First-principles data

formula, space group, case, method, theoretical Eg [eV], lab value
W5Ti4, "P-3m1, no. 164", "biaxial ε∥ = +1%, (10-10) plane", r²SCAN, 0.00, -
Sc2PdSi2, C2/m, "+2.4% uniaxial strain along [001], other dimensions held", HSE06, 0.00, -
VHf2S6, "R-3, no. 148", at a pressure of 3 GPa, HSE12s, 0.00, -
N, "R-3c, no. 167", -, evGW@r2SCAN, 15.13, "N2 (Pa-3): optical gap 8.5 eV (film, 6 K, VUV absorption)"
GaAu4, "I-42m, no. 121", -, r²SCAN, 0.00, -
CaZn, Pm-3m, -, r²SCAN, 0.00, -
Mo2TiTe6, C2/m, -, rev-vdW-DF2, 0.00, -
TaGaPb4O8, "Cmmm, no. 65", -, HSE06, 2.67, -